mBJ predicts that AuZn2AlTe4 (space group I-42m) (constrained to the AgZn2AlTe4 lattice) has a computed smallest direct gap of 1.611 eV.

PBE0 predicts that In4GaAs5 (space group I-4) has a computed smallest direct gap of 1.075 eV. In the lab, In0.8Ga0.2As (alloy, zinc blende, F-43m) shows a band gap of 0.52 eV (film, 300 K, photoluminescence).

HSE06 predicts that Y2ScInN4 (space group P4/mmm) (-1% biaxial strain in the (001) plane) has a computed smallest direct gap of 1.032 eV, an energy relative to the unstrained cell of 3.420 meV/atom and a mean in-plane stress, positive in tension of -3.995 GPa.

CAM-B3LYP gives LiNa2BiCl6 (space group R3) a computed smallest direct gap of 7.880 eV.

HSE06 gives Na2ZnHfSeS3 (space group Cm) a computed smallest direct gap of 3.014 eV.

r²SCAN0 predicts that Ba4Hf3O10 (space group I4/mmm) (at p = 2 GPa) has a computed smallest direct gap of 6.437 eV.

PBEsol+D3(BJ) gives Cs2Li4Br5Cl (space group I-42m) a computed smallest direct gap of 4.489 eV.

HSE06 predicts that Cs2SeI4 (space group I4/mmm) has a computed smallest direct gap of 2.401 eV.

r²SCAN0 gives CaRuO4 (space group I41/a) ((001)-plane biaxial strain: -0.5%) a computed smallest direct gap of 3.399 eV and a largest spin moment on one atom of 1.190 μB.

r2SCAN gives InAlN2 (space group R3m) ((10-10)-plane biaxial strain: -1.6%) a computed smallest direct gap of 1.298 eV. As measured, Al0.5In0.5N (alloy, wurtzite, P63mc) has an optical gap of 2.56 eV (film, sputtered on sapphire, degenerate n-type 10^20-10^21 cm-3, Burstein-Moss shifted).

HSE06 gives SrNbNO2 (space group P4mm) (constrained to the BaNbNO2 lattice) a computed smallest direct gap of 3.302 eV. As measured, unstrained SrNbNO2 (alloy, I4/mcm) has a band gap of 1.9 eV (optical absorption edge).

HSE06 gives La3LuS6 (space group P3m1) a computed smallest direct gap of 3.157 eV and a hole mass (harmonic mean over directions) of 0.485 m_e.

HSE06 gives K4PtP2S8 (space group P-1) a computed smallest direct gap of 3.288 eV.

HSE06 predicts that BaPb2V6O18 (space group C2) ([001]–[010] shear strain: +4.5%) has a computed smallest direct gap of 4.149 eV, an energy relative to the unstrained cell of 1.785 meV/atom and a shear stress of 0.839 GPa.

HSE06 predicts that Mg3BeSe2Te2 (space group R3m) has a computed smallest direct gap of 2.507 eV.

r²SCANh gives In3AsSb2 (space group P-4m2) (remark: doubtful: the k-mesh, or the interpolation on it, may be too coarse) a computed smallest direct gap of 0.290 eV.

EV93 predicts that Be2SSe (space group P-4m2) has a computed smallest direct gap of 3.317 eV.

RS-DDH predicts that beta-SrGeP2O8 (ε_[010] = +0.5%, uniaxial) has a computed smallest direct gap of 8.383 eV.

M06-SX gives BeZnGe2N4 (space group I-4) a computed smallest direct gap of 4.338 eV.

HSE06+D3 predicts that 3R-MoS2 (uniaxial strain ∥ [1-100]: +2%, transverse dimensions constant) has a computed smallest direct gap of 2.143 eV, an energy relative to the unstrained cell of 4.869 meV/atom and a uniaxial stress, positive in tension of 4.628 GPa.

r2SCAN gives stannite Cu2HgGeS4 (space group I-42m) (+1% biaxial strain in the (110) plane, other dimensions held) a computed smallest direct gap of 0.263 eV. When unstrained Cu2HgGeS4 (high-temperature orthorhombic, Pmn21) is measured, the band gap is 1.6 eV.

evGW0@PBEsol gives ZnAlAsSe (space group R3m) (-0.5% biaxial strain in the (0001) plane) a computed smallest direct gap of 2.554 eV.

HSE06 gives ferroelectric LiNbO3 (space group R3c) (at p = 3 GPa) a computed smallest direct gap of 5.205 eV. When LiNbO3 (R3c) at ambient pressure is measured, the smallest direct gap is 3.8 eV (single crystal, optical absorption).

HSEsol+SOC gives CaCdSn2O6 (space group Imm2) (constrained to the CaMgSn2O6 lattice) a computed smallest direct gap of 3.575 eV.

DD-r²SCANH gives Ba2La2O5 (space group C2/m) (constrained to the Ba2Y2O5 lattice) a computed smallest direct gap of 4.853 eV.

r²SCAN-L gives CsNbCl6 (space group R-3) (at p = 6 GPa) a computed smallest direct gap of 2.324 eV.

DD-r²SCANH predicts that Mg2CdHgTe4 (space group P3m1) ((0001)-plane biaxial strain: +2%) has a computed smallest direct gap of 1.288 eV.

MVS gives ordered chalcopyrite ZnSnP2 (ε_[001] = -0.8%, uniaxial) a computed smallest direct gap of 1.820 eV. In the lab, unstrained ZnSnP2 (I-42d) shows a band gap of 1.68 eV.

r²SCAN+D3(BJ) gives γ′-GaSe (space group R-3m) a computed smallest direct gap of 1.298 eV. As measured, GaSe (ε, P-6m2) has a smallest direct gap of 2.03 eV (single crystal, optical absorption).

HSE06 predicts that AgAlSe2 (space group P3m1) ((0001) biaxial strain, ε_∥ = -1.5%, ε_⊥ = 0) has a computed smallest direct gap of 2.026 eV. In experiments on unstrained AgAlSe2 (chalcopyrite, I-42d), the band gap is 2.55 eV.

PBEsol gives chalcopyrite CdGeP2 ((001)-plane biaxial strain: -1%) a computed smallest direct gap of 0.894 eV. Measurements on unstrained CdGeP2 (I-42d) find a band gap of 1.7 eV (single crystal, absorption edge and electroreflectance).

DD-RSH-CAM predicts that MgHfN2 (space group I-42d) has a computed smallest direct gap of 4.436 eV.